We ran RPBE on a slab model of the (111) surface of GaFe₃ (around 8 Å in thickness) and found that its vacuum work function is 4.6 eV.

We ran DFT (PBE) on a (010)-oriented RuVO₄ surface in P2₁/c, #14 (t_film = 4.7 Å) and found that its vacuum work function is 5.4 eV.

We ran DFT (LDA) on a (112̄0)-oriented TiZrC surface in R3m, #160 (t_film = 8.0 Å) and found that its vacuum work function is 3.2 eV.

When the (110) facet of elemental iron (Fe) in Fm3̄m, #225 (t_film = 8.4 Å) is calculated with DFT (PBEsol) (remark: doubtful), the vacuum work function is 4.5 eV. In the lab, Fe (phase not stated) shows a work function of 4.5 eV (single crystal, (110) face, stepped surface).

We ran DFT (PBEsol) on the (11-20) surface of MoSiC2 in P63mc (7.7 Å film) and found that its vacuum work function is 4.7 eV.

When an ultrathin sheet of Td-tungsten telluride (thickness of 2 layers) is calculated with DFT (LDA) (remark: doubtful: the result may have an error that comes from the set-up or the analysis), the vacuum work function is 4.7 eV. Experiment gives WTe2 (Pmn21) a work function of 4.9 eV ((001) face, laser ARPES).

We ran DFT (PBEsol) on a (010)-oriented ordered Ta₀.₅Nb₀.₅As₀.₅P₀.₅ surface in Imm2, #44 (t_film = 3.4 Å) and found that its vacuum work function is 5.0 eV.

When a (112̄0)-oriented CrTiSe₂ surface in P3̄m1, #164 (t_film = 5.4 Å) is calculated with DFT (LDA), the vacuum work function is 4.4 eV.

We ran WC on the (010) surface of FeB-type LaSi in Pnma (10.0 Å film) and found that its vacuum work function is 2.6 eV.

When a (110)-oriented Au₄Ti surface in I4/m, #87 (t_film = 13.7 Å) is calculated with WC, the vacuum work function is 5.1 eV.

When a (001)-oriented MnP-type nickel monosilicide surface (t_film = 14.0 Å) is calculated with DFT (PBE), the vacuum work function is 4.5 eV. Measurements on NiSi (Pnma) find a work function of 4.84 eV.

We ran r2SCAN+rVV10 on an ultrathin sheet of InScSe₃ in P3m1, #156 (thickness of 3 layers) (remark: doubtful) and found that its vacuum work function is 3.5 eV.

When a (101̄0)-oriented delta′-niobium mononitride surface (t_film = 5.1 Å) is calculated with DFT (PBEsol), the vacuum work function is 3.6 eV. In experiments on NbN (phase not stated), the work function is 3.92 eV.

We ran PBE+D3(BJ) on As substituting for Se (6-fold site) in a sheet of Sb2SeTe2 (1 in 4) (remark: doubtful) and found that its vacuum work function is 4.8 eV.

When a (001)-oriented Al₂Zn surface in Immm, #71 (t_film = 16.9 Å) is calculated with PBE+D3, the vacuum work function is 4.0 eV.

We ran DFT (PBEsol) on an ultrathin sheet of 3R graphite (carbon) (thickness of 4 layers) and found that its vacuum work function is 4.4 eV. In experiments on C (P63/mmc), the work function is 4.8 eV (film, 7 layers, Kelvin probe force microscopy in ultra-high vacuum).